DFT results

SevenNet-0 (machine-learned potential) gives Mg4SSe3 [Pm] a ΔHf of -1.29 eV per atom.
PBEsol gives Co1 Fe6 Mn1 [I4/mmm] a density of states within about 0.4 eV of the Fermi energy of 1.013 states/eV per atom, a spin polarization ratio near the Fermi energy of 28.11 % and a largest atomic spin magnetic moment of 2.254 Bohr magnetons.
In experiments on unstrained Ga2 Se4 Zn1 (defective stannite, I-42m), the band gap is 2.44 eV (single crystal, 0 K, temperature-dependent optical absorption). HSE06@PBE gives Ga2 Se4 Zn1 [Ama2] ((001) plane strained biaxially by +1%) a computed smallest valence-to-conduction band gap at the same k-point of 1.668 eV.
r²SCAN predicts that LiBiSe2 [R-3m] has a computed band gap Eg of 1.39 eV.
LDA (VWN) gives a freestanding sheet of Ge1 Sb2 Se4 (biaxial strain ε∥ = +1.2%) a computed band gap Eg of 0.00 eV.
PBE gives Hg6SSe5 [Cm] (on the lattice of Cd6SSe5) a mean nearest-neighbour distance of 2.639 Å and a ⟨d⟩ from the Hg site to its 4 NNs of 2.660 Å.
vdW-DF-cx gives Co1 Fe1 O6 Pb2 [Fm-3m] (at p = 12 GPa) a density of states within about 0.2 eV of the Fermi energy of 0.571 states/eV per atom, a spin polarization ratio near the Fermi energy of -9.64 % and a largest atomic spin magnetic moment of 2.422 Bohr magnetons.
PBEsol gives Mn1 Si2 Ti1 [P21] (uniaxially strained by +1% along [001]) an a-axis length of 4.625 Å, a b-axis lattice constant of 4.752 Å, a lattice constant c of 4.707 Å, a crystal density of 5.110 g/cm³, a mean nearest-neighbour distance of 2.366 Å and a shortest center-to-vertex distance in the Mn coordination polyhedron of 2.263 Å.
MACE-MPA-0 (machine-learned potential) gives MnFe2CoPd8 [Pmm2] a VRH shear modulus G of 72.82 GPa and a VRH-averaged elastic modulus E of 190.1 GPa.
LDA predicts that Al2 Bi3 O9 Ti1 [P4/mmm] (at p = 12 GPa) has a computed band gap Eg of 0.00 eV.
HSEsol gives Ba2 Hf1 Mn1 O6 [P4/mmm] (remark: not the ground state) a largest atomic spin magnetic moment of 3.103 Bohr magnetons.
PBEsol gives ZrTaMoSi6 [P2] a density of states within about 0.2 eV of the Fermi energy of 0.303 states/eV per atom.
PBE+U gives K2Mn3Si5O14 [P-1] an a-axis length of 6.143 Å, a b-axis lattice constant of 7.069 Å and a lattice constant c of 7.949 Å.
LAK predicts that Ge1 Ni1 Si1 V1 [Pmn21] (remark: doubtful: it includes the strain energy of another functional's geometry) has a ΔHf of -0.06 eV per atom.
As measured, unstrained Al1 As1 O4 (P3121) has a volume of 13.66 Å³/atom (diffraction). PBEsol predicts that Al1 As1 O4 [I-4] ((001) plane strained biaxially by +0.8%) has a cell volume per atom of 16.7 Å3/atom.
rev-vdW-DF2 predicts that ZrMoS4 [P2/m] has a cell volume per atom of 19.4 Å3/atom.
In the lab, CaSi (Cmcm) at ambient pressure shows a volume of 24.22 Å³/atom (diffraction). PBEsol gives CrB-type CaSi (at p = 6 GPa) a cell volume per atom of 21.1 Å3/atom.
PBEsol predicts that As2 Cu1 Mn3 [P4mm] (uniaxially strained by +1.2% along [110]) has a magnetic moment per atom of 1.11 μ_B/atom.
HSE06@PBE predicts that Br6 Ge1 K2 [P4/mnc] (lattice fixed to that of K2SnBr6) has a computed smallest valence-to-conduction band gap at the same k-point of 2.034 eV.
PBEsol predicts that Nb3 O8 W1 [C2/m] ((001) plane strained biaxially by -2.25%) has a density of states within about 0.4 eV of the Fermi energy of 0.418 states/eV per atom, an E(ε) − E(0) of 10.46 meV per atom and a mean in-plane stress (negative in compression) of -6.674 GPa.
MACE-MPA-0 (machine-learned potential) gives Hf1 O6 Sn1 Sr2 [P4/mcc] an ω_max(Γ) of the simulation cell of 765.5 cm-1 and an energy relative to the ordered I4/m structure of 13.92 meV per atom.
PBEsol gives Cd1 O3 Zr1 [Pm-3m] a lowest optical phonon frequency at Γ (imaginary shown as negative) of -252.2 cm-1.
PET-OMat-S (machine-learned potential) gives elpasolite Cs2NaBiF6 [Fm-3m] a VRH shear modulus G of 15.60 GPa, a VRH-averaged elastic modulus E of 39.94 GPa, a single-crystal elastic constant C11 of 49.92 GPa, a single-crystal elastic constant C12 of 20.52 GPa, a single-crystal elastic constant C44 of 16.23 GPa and a ν_VRH of 0.280.
PBE predicts that a freestanding sheet of Mo1 Re1 S4 (lattice fixed to that of MoReSe4) has an E_vac − EF of 4.43 eV.
LDA gives CdHgS2 [R-3m] a density of states within about 0.2 eV of the Fermi energy of 0.295 states/eV per atom and a mean Fermi speed of 4.328 10⁵ m/s.
AM05 gives BaSrO2 [R-3m] (-3.6% biaxial strain in the (11-20) plane) a computed smallest valence-to-conduction band gap at the same k-point of 2.303 eV.
PBEsol predicts that a freestanding sheet of Hg1 Pb1 Se2 (biaxial strain ε∥ = +0.75%) (remark: doubtful) has a conduction band minimum below the vacuum level of 5.53 eV.
vdW-DF-C09 predicts that Al1 N1 [P-6m2] has a single-crystal elastic constant C33 of 66.65 GPa and a single-crystal elastic constant C44 of 44.46 GPa.
r²SCAN predicts that Mo1 Sn2 [P6222] has a single-crystal elastic constant C33 of 272.6 GPa, a single-crystal elastic constant C44 of 77.32 GPa, a ν_VRH of 0.252, a longitudinal acoustic velocity (polycrystalline average) of 5.067 km/s, a vt (polycrystal) of 2.918 km/s and a Debye temperature from elastic constants of 358.6 K.
rev-vdW-DF2 predicts that Hf2ZrSe4Te2 [P3m1] (+1% biaxial strain in the (0001) plane) has a cell volume per atom of 26.9 Å3/atom.
SCAN gives Al2 B1 N3 [P3m1] (remark: doubtful) a conduction-band effective mass of 0.65 m₀.
PBE predicts that PdRh2O4 [Fd-3m] (on the lattice of CuRh2O4) has a computed band gap Eg of 0.00 eV.